r²SCAN+U run on MnFe3O5 (Cmcm) finished: average volume per atom = 10.2 Å³/atom
r²SCAN+rVV10 run on AuZn2GaPo4 (I-4) finished: average volume per atom = 32.0 Å³/atom
r²SCAN+U run on MnAlF5 (Cmcm) finished: average volume per atom = 12.1 Å³/atom [measured: volume = 12.03 Å³/atom (diffraction)]
r²SCAN+U run on Li2MnVF6 (R3) finished: average volume per atom = 11.3 Å³/atom
HSE06 run on Cu3ScS3 (P63/mmc) finished: average volume per atom = 16.8 Å³/atom
r2SCAN run on LiBH4 (Pnma) finished: average volume per atom = 8.6 Å³/atom
PBE run on SmLuO3 (Cm) finished: average volume per atom = 14.2 Å³/atom
r2SCAN run on RbLu2OF5 (P3m1) finished: average volume per atom = 15.0 Å³/atom
r²SCAN+U run on MnFe2TcO6 (R3) finished: average volume per atom = 10.9 Å³/atom
r2SCAN run on Cd2AsBr (P-4m2) finished: average volume per atom = 31.0 Å³/atom
r2SCAN run on TiMn2Fe4Al4Si2 (Immm) finished: average volume per atom = 13.0 Å³/atom
r²SCAN+U run on NiFe3O6 (Cm) finished: average volume per atom = 10.9 Å³/atom